First-principles data

DFT-PBEsol run on MnIn2S2Se2 (space group C2), spins parallel finished: largest spin moment on one atom = 4.149 μB
hybrid DFT (HSE06) run on Cs2RbMnO4 (space group #44), spins parallel (remark: doubtful: the run may have ended in a false, metastable or unconverged electronic or spin state) finished: largest spin moment on one atom = 1.779 μB
hybrid DFT (HSE06) run on NiGa2O4 (space group Imma) finished: largest spin moment on one atom = 1.698 μB, median energy of the optical transitions = 10.99 eV
DFT-PBEsol run on Sr2CuSO6 (space group #87) finished: largest spin moment on one atom = 0.528 μB
vdW-DF2 run on BaLaFeSnO6 (space group Pc), spins alternating (001) planes finished: largest spin moment on one atom = 3.958 μB
DFT-PBEsol run on TaMnIr6 (space group #123), spins parallel finished: largest spin moment on one atom = 2.888 μB, density of states within about 0.4 eV of the Fermi level = 0.742 states/eV per atom, spin polarisation near the Fermi level = 34.43 %
PBEsol+SOC run on NiO (space group #166), +1.5% uniaxial strain along [1-100], other dimensions held finished: largest spin moment on one atom = 1.271 μB, largest orbital moment on one atom, in size = 0.125 μB; vs experimental value: unstrained NiO (rhombohedral, R-3m): ordered moment 2 μB (for Ni, neutron diffraction)
DFT (LDA) run on CdMnTe2 (space group #8), +1% biaxial strain in the (001) plane finished: largest spin moment on one atom = 4.652 μB
rev-vdW-DF2 run on CrSiTe3 (space group #148) finished: largest spin moment on one atom = 3.021 μB; vs experimental value: ordered moment 2.8 μB (rhombohedral van der Waals layered, single crystal, for Cr, 2 K, isothermal magnetization)
DFT (r2SCAN) run on ZnCuMo2O8 (space group #2), at 16 GPa finished: largest spin moment on one atom = 0.642 μB
PBEsol+SOC run on Li2MnSiSe4 (space group #121) finished: largest spin moment on one atom = 4.269 μB, largest orbital moment on one atom, in size = 0.019 μB
PBEsol+SOC run on Eu2H3Cl (space group #164) finished: largest spin moment on one atom = 6.583 μB, largest orbital moment on one atom, in size = 0.114 μB